1. indite (iron diindium tetrasulfide): HSE06 calculated E_g^dir 1.65 eV; vs observed: FeIn2S4 (alloy, Fd-3m): band gap = 1.45 eV (80 K, optical transmission)
2. La2RhSn3 (Cm): r2SCAN imaginary dielectric function ε_2 (interband only) at 0.5 eV 60, imaginary dielectric function ε_2 (interband only) at 0.75 eV 44, imaginary dielectric function ε_2 (interband only) at 1 eV 36, imaginary dielectric function ε_2 (interband only) at 1.25 eV 28, imaginary dielectric function ε_2 (interband only) at 1.5 eV 26, imaginary dielectric function ε_2 (interband only) at 2 eV 20
3. Ag3RuBr8 (C222): r2SCAN+rVV10 mean atomic volume 27.2 A^3/atom
4. SrCo4In2Ge4 (I-42m): r2SCAN Ge 4s electron count per atom (filled states) 1.5, occupied Ge 4s band center relative to the valence band maximum -8.60 eV, Ge 4p electron count per atom (filled states) 2.9, occupied Ge 4p band center relative to the valence band maximum -3.19 eV
5. KVO(AsO4) (Pna21): HSE06 calculated E_g^dir 2.93 eV
6. CaFeIr (Imma): r2SCAN modulus of rigidity 50.9 GPa, Young's modulus 134 GPa, Poisson's coefficient ν 0.31, calculated density 9.19 g/cm3, bulk modulus B 118 GPa, universal elastic anisotropy (A_U) 0.30
7. LiAg2InCl6 (R3): r2SCAN shifted to the HSE06 gap direct absorption onset at α = 1 μm⁻¹ 4.07 eV, calculated energy difference ΔE (absorption onset minus band gap) 0.48 eV, direct absorption onset at α = 10 μm⁻¹ 4.69 eV, α_dir(589 nm) 0.00 per μm, limiting efficiency of a 0.5-micrometre-thick solar cell based on the direct absorption spectrum 0.1 %
8. Rb2N2Se (C2/c): r2SCAN+rVV10 mean atomic volume 26.4 A^3/atom
9. ZnTeO3 (zinc tellurite) (P21/c): r2SCAN mean atomic volume 14.6 A^3/atom; vs observed: ZnTeO3 (Pbca): volume = 14.46 Å³/atom (diffraction)
10. LaZrGe (I4/mmm): r2SCAN La 5d contribution to N(E_F) in states per eV per La atom 0.54, La 4f contribution to N(E_F) in states per eV per La atom 0.052, Zr 4d contribution to N(E_F) in states per eV per Zr atom 0.93, Ge 4s contribution to N(E_F) in states per eV per Ge atom 0.008, Ge 4p contribution to N(E_F) in states per eV per Ge atom 0.16
11. LiScOS (P21/c): r2SCAN avg. Bader vol. (Li) 3.6 Å3, avg. Bader vol. (Sc) 9.2 Å3, avg. Bader vol. (O) 15.5 Å3, avg. Bader vol. (S) 31.1 Å3
12. Cs2Ru(NO)(C2O4)Cl3 (P-1): r2SCAN shifted to the HSE06 gap static refractive index n(0) 1.80, ε_∞ 3.24, index of refraction at 589 nm 1.86, long-wavelength birefringence 0.299, birefringence at 589 nm 0.351, Abbe coefficient 19